DFT results

Mg/O co-substituted zinc-blende AlN with cation-site Mg and anion-site O fractions of 2.08% and 2.08% respectively, stress-free, one quasi-random Al47MgN47O cell / LDA (remark: not checked against measurements) / lattice parameter a: 4.347 Å
CaNi2Si (No. 194) / r²SCAN / lattice parameter a: 3.962 Å / cell length c: 9.834 Å [measured: a = 4.004, c = 9.886 Å]